Simulation summary

rhombohedral In (indium metal) (R-3m, #166) | PBE | lattice constant a: 3.549 Å | lattice constant c: 7.619 Å | density: 6.883 g/cm³ | mean distance to the nearest neighbour: 3.263 Å | shortest distance between two atoms: 3.263 Å; vs expt.: In (A6, I4/mmm): density = 7.31 g/cm³ (298 K)
CaF2-type cobalt disilicide(111) surface, 18.4 Å thick | PBEsol | work function: 5.16 eV; vs expt.: CoSi2 (Fm-3m): work function = 4.4 eV (approximate mid-value of reported values)
trigonal NiCuAl(11-20) surface (P3m1, #156), 4.0 Å thick | PET-OMat-S (machine-learned potential) | surface energy: 1.59 J/m²
monoclinic PdNiGeSi (P21/m, #11), neutral antisite Ge on the Pd sublattice (GePd), 32-site supercell, all Δμ = 0 relative to the elemental phases | PBEsol | formation energy: 2.45 eV
trigonal ordered Cd0.5Zn0.5S(11-20) surface (P3m1, #156), 7.9 Å thick | PBE | surface energy: 0.28 J/m²
monoclinic Na3AlGeSe (Cc, #9), neutral Na monovacancy (VNa) (6-fold site), 24-site supercell, all Δμ = 0 relative to the elemental phases | LDA (remark: doubtful: it includes the strain energy of another functional's geometry) | formation energy: 1.22 eV
monoclinic ordered Ga0.2Al0.8Sb (Cm, #8), neutral antisite Sb on the Al sublattice (SbAl) (site 2 of 2), 50-site supercell, all Δμ = 0 relative to the elemental phases | PBE (remark: doubtful: it includes the strain energy of another functional's geometry) | formation energy: 1.75 eV
geikielite (magnesium titanium trioxide) | PBEsol | lattice constant a: 5.050 Å | lattice constant c: 13.85 Å | density: 3.913 g/cm³ | mean distance to the nearest neighbour: 1.901 Å | mean distance from Mg to its 6 nearest neighbours: 2.098 Å; vs expt.: a = 5.057, c = 13.903 Å (diffraction), density = 3.91 g/cm³ (hexagonal)
Sr2HfSiO6 (Fm-3m), (110) surface, 10.9 Å film | HSE06@PBE | electron affinity: 3.43 eV
orthorhombic ordered LuAlGe0.5Si0.5(100) surface (Imm2, #44), 4.0 Å thick | RPBE+D3 (remark: doubtful: it includes the strain energy of another functional's geometry) | surface energy: 1.35 J/m²
TaW3CN3 (P3m1) | r2SCAN | volume: 10.4 Å³ per atom
trirutile MgBi2O6 | PBEsol | elastic constant C44: 63.17 GPa | Poisson's ratio (Hill average): 0.295
monoclinic ordered HfSe1.5Te0.5 (P21/m, #11), neutral O interstitial defect (O_i), cell size N_atoms = 24 | r2SCAN+rVV10 | calculated gap between filled and empty levels: 0.036 eV
Cd2ZnS2Se (I-4m2) | Stillinger-Weber (force field) | volume: 23.9 Å³ per atom
Mg3Zn3SSe5 (Cm), (010) surface, 6.2 Å film | PBE | calculated band gap: 2.34 eV
monoclinic TiCl4 (tetrachlorotitanium) (P2/c, #13) | PBE+D3(BJ) | calculated band gap: 2.39 eV
Mg2TeSe (P-4m2), Br substituting for Te, 1 in 8 | HSE06 (remark: doubtful: the cells may be in different spin or electronic states, so their differences needn't come from the stated change) | calculated widest gap near the Fermi level: 2.142 eV
tetragonal VCoSi (I-4m2, #119), Ni replacing Co (Ni_Co), doped with 25% nickel, biaxially strained by -1% in the ordered crystal's own (001) plane | PBEsol | lattice constant a: 3.753 Å | lattice constant c: 5.429 Å | mean distance from the doped site to its 8 nearest neighbours: 2.329 Å | change in volume per atom: 0.418 %
triclinic ordered Sn0.5Si0.5HfO4 (P-1, #2) | PBE | volume: 11.4 Å³ per atom
orthorhombic KAgO2 (Cmcm, #63), Sr replacing K (SrK), 12.5% Sr-doped | RPBE (remark: doubtful: the moment doesn't fit the electron count, so bands are partly filled on this k-mesh) | calculated widest gap near the Fermi level: 0.688 eV | calculated gap between filled and empty levels: 0.000 eV
rhombohedral ordered LiTa0.5Nb0.5O3 (R-3, #148), Ti replacing Nb (TiNb), substitution level 1/4 | PBEsol (remark: doubtful: the moment doesn't fit the electron count, so bands are partly filled on this k-mesh) | net spin moment of the cell: 0.530 μB | largest spin moment on one atom: 0.033 μB
monoclinic ordered Ge0.5Si2.5N4 (Pm, #6), neutral interstitial Si (Si_i), cell size N_atoms = 28 | GFN1-xTB (tight binding) | calculated gap between filled and empty levels: 1.735 eV
ZnSnO3 (P2/c), Al substituting for Sn, 12.5% Al | PBE (remark: doubtful: the moment doesn't fit the electron count, so bands are partly filled on this k-mesh) | net spin moment of the cell: 0.778 μB | largest spin moment on one atom: 0.149 μB
hexagonal ordered Ge1.5Si1.5N4 (P-6, #174), O replacing N (ON) (next to 2 Ge and 1 Si), substitution level 1/16 | PBEsol | lattice constant a: 7.906 Å | lattice constant c: 2.994 Å | mean distance from the doped site to its 3 nearest neighbours: 1.881 Å | change in volume per atom: 1.427 %